Simulation summary

Measurements on unstrained TiCo2Sn (Fm-3m) find a saturation moment per atom of 0.49 μB.
Task: estimate the DFT-LDA result for L21 TiCo2Sn (+3% biaxial strain in the (110) plane, other dimensions held).
Answer: net magnetic moment μ 0.40 Bohr magnetons per atom

Q: What does DFT (PBEsol) give for molybdenum chromium nickel nitride (Mo2CrNiN) in P4/mmm, no. 123 (on the lattice of Mo2CrPtN)?
A: The net magnetic moment μ is 0.12 Bohr magnetons per atom.

Task: estimate the DFT-LDA result for VSn2S4Se2 in Cm, no. 8 (spins ferromagnetic).
Answer: net magnetic moment μ 0.07 Bohr magnetons per atom

Q: What does DFT-LDA give for cesium rubidium cobalt oxide (Cs2RbCoO6) in Fm-3m, no. 225 (remark: doubtful: the run may have ended in a false, metastable or unconverged electronic or spin state)?
A: The net magnetic moment μ is 0.13 Bohr magnetons per atom.

Task: estimate the MVS result for ferberite (FeWO4) in P2/c, no. 13 (+2.25% biaxial strain in the (001) plane).
Answer: net magnetic moment μ 0.67 Bohr magnetons per atom

Q: What does hybrid DFT (HSE06) give for magnesium lanthanum iron oxide (MgLa2FeO6) in R-3, no. 148?
A: The net magnetic moment μ is 0.20 Bohr magnetons per atom.

Q: What does r2SCAN+rVV10 give for Nb2Cr2CN2 in Imm2, no. 44?
A: The net magnetic moment μ is 0.57 Bohr magnetons per atom.

Task: estimate the TASK result for MnFePd3Ni3 intermetallic in C2/m, no. 12.
Answer: net magnetic moment μ 1.30 Bohr magnetons per atom

Q: What does r2SCAN+SOC give for CsCl-type RhMn?
A: The net magnetic moment μ is 2.08 Bohr magnetons per atom.

Q: What does DFT-LDA give for TiNiCo2 intermetallic in P4/mmm, no. 123?
A: The net magnetic moment μ is 0.29 Bohr magnetons per atom.

Q: What does DFT (r2SCAN) give for Ni3PtCu3 intermetallic in R3m, no. 160?
A: The net magnetic moment μ is 0.24 Bohr magnetons per atom.

Q: What does SCAN give for Rh3Ni2Cu in P3m1?
A: The net magnetic moment μ is 0.47 Bohr magnetons per atom.